DFT results

With DFT (r2SCAN), we obtain for Cu<sub>4</sub>Pd<sub>4</sub>Zn in I4/mmm, No. 139 a volume of 13 Å³/atom. With r2SCAN+rVV10, we obtain for CeRb<sub>3</sub>Se<sub>8</sub>Tb<sub>3</sub> in R-3m, No. 166 a volume of 32 Å³/atom. Calculations on Cl<sub>8</sub>Co<sub>2</sub>RbSb in R-3, No. 148 with r2SCAN+U+rVV10 yield a volume of 26 Å³/atom. Calculations on CoH<sub>4</sub>Yb in Cmcm, No. 63 with DFT (r2SCAN) yield a volume of 8 Å³/atom. Calculations on B<sub>5</sub>GeNi<sub>12</sub> in Immm, No. 71 with DFT (r2SCAN) yield a volume of 9 Å³/atom. With DFT (r2SCAN), we obtain for Ba<sub>4</sub>Ga<sub>3</sub>Pd in Pmm2, No. 25 a volume of 34 Å³/atom. Calculations on Rb2CeBr4F2 in C2/m with r2SCAN+rVV10 yield a volume of 30 Å³/atom. With r2SCAN+U, we obtain for H<sub>5</sub>NO<sub>7</sub>Se<sub>2</sub>V in P2<sub>1</sub>/m, No. 11 a volume of 10 Å³/atom. Experimentally, it has a volume of 10.30 Å³/atom (diffraction). With DFT (r2SCAN), we obtain for CHfN<sub>3</sub>Ti<sub>3</sub> in Pm-3m, No. 221 a volume of 10 Å³/atom. With r2SCAN+U+rVV10, we obtain for Cl<sub>7</sub>Cs<sub>3</sub>W in P4/mbm, No. 127 a volume of 32 Å³/atom. With r2SCAN+rVV10, we obtain for As<sub>2</sub>Ba<sub>2</sub>Bi in Cmmm, No. 65 a volume of 32 Å³/atom. Calculations on NbMnRh2 in P4/mmm, no. 123 with DFT (r2SCAN) yield a volume of 15 Å³/atom. With r2SCAN+rVV10, we obtain for STeZr in Pm, No. 6 a volume of 25 Å³/atom. Calculations on La<sub>2</sub>OScSn in P4/mmm, No. 123 with DFT (r2SCAN) yield a volume of 24 Å³/atom. Calculations on CaCoGe<sub>2</sub>Rh in I-4m2, No. 119 with DFT (r2SCAN) yield a volume of 17 Å³/atom. Calculations on Br<sub>5</sub>K<sub>2</sub>MgNa in Cmc2<sub>1</sub>, No. 36 with r2SCAN+rVV10 yield a volume of 30 Å³/atom. With DFT (r2SCAN), we obtain for Ga<sub>3</sub>Sc in R-3m, No. 166 a volume of 17 Å³/atom. Experimentally, Ga3Sc (Pm-3m) has a volume of 17.17 Å³/atom (diffraction). With DFT (r2SCAN), we obtain for GeHfZr in P-62m, No. 189 a volume of 20 Å³/atom. Calculations on C<sub>10</sub>H<sub>9</sub>IO<sub>2</sub>S in P-1, No. 2 with r2SCAN+rVV10 yield a volume of 11 Å³/atom. Measurements on it find a volume of 11.92 Å³/atom (298 K, diffraction). Calculations on C13H10F2N2O3 in P-1 with r2SCAN+rVV10 yield a volume of 10 Å³/atom. Calculations on Pd2ZnIn2 in P-3m1 with DFT (r2SCAN) yield a volume of 18 Å³/atom. Calculations on Bi<sub>4</sub>Hf<sub>2</sub>Ni<sub>4</sub>Zr in I-42m, No. 121 with DFT (r2SCAN) yield a volume of 21 Å³/atom. Calculations on Au<sub>4</sub>NiZn<sub>2</sub> in I4/mmm, No. 139 with DFT (r2SCAN) yield a volume of 16 Å³/atom. With r2SCAN+U, we obtain for hexagonal MnO<sub>3</sub>Yb in P6<sub>3</sub>cm, No. 185 a volume of 12 Å³/atom. In experiments on MnO3Yb (P63cm), the volume is 12.03 Å³/atom (293 K, diffraction).